Simulation summary

As measured, LiAuS (Fddd) has a = 8.925, b = 8.969, c = 11.206 Å (153 K, diffraction, on the paper's own axes). PBE predicts that LiAuS (space group #70) ((100) biaxial strain, ε = +3%) has a lattice constant a of 8.738 Å, a b lattice parameter of 9.419 Å, a c lattice constant of 11.64 Å, a theoretical density of 6.542 g/cc, an average nearest-neighbor distance of 2.418 Å and a shortest Au nearest-neighbour distance of 2.337 Å.

PET-OMat-S (machine-learned potential) gives CrPt2CoO4 (space group P-1) (+0.8% biaxial strain in the (010) plane) a volume per atom of 11.2 Å^3/atom.

PBEsol gives HfNb2TiO8 (space group #35) (under uniaxial strain of +3% in the [001] direction, other dimensions fixed) an energy difference ΔE with respect to the unstrained lattice of 15.57 meV per atom and a uniaxial stress (tension positive) of 12.76 GPa.

PBE gives titanium (space group #191) (at 8 GPa) a Fermi velocity averaged over the Fermi surface of 2.397 10⁵ m/s.

r²SCAN+rVV10 gives HfZr2VS8 (space group #38) (remark: doubtful: it includes the strain energy of another functional's geometry) a formation enthalpy of -1.54 eV per atom.

PBEsol gives CuSn4 (space group #68) a lattice constant a of 6.290 Å and a c lattice constant of 6.280 Å.

LDA gives TaSn2S3Se3 (space group #156) (at 1.5 GPa) an electronic DOS in a window of about ±0.2 eV centered on the Fermi energy of 0.224 states/eV per atom.

HSE06 predicts that MgOsO3 (space group #148) has a calculated E_gap of 0.00 eV.

PBE gives FeCoB2 (space group #119) (ε_biax = -2.25% in the (001) plane, all other strains zero) a magnetic moment of 0.39 μB/atom.

As measured, unstrained CuCl (F-43m) has a band gap of 3.4 eV (0 K). PBE predicts that beta-copper(I) chloride ((0001) biaxial strain, ε = +2%) has a calculated minimum direct band gap of 0.501 eV.

PBEsol gives Ag3Cu3Sn2 (space group #6) an electronic DOS in a window of about ±0.2 eV centered on the Fermi energy of 0.280 states/eV per atom.

PET-MAD-S 1.6+D3(BJ) (machine-learned potential) gives Na4AgF3Br2 (space group #71) (remark: without LO-TO splitting) a highest optical phonon frequency at Γ of 304 cm⁻¹.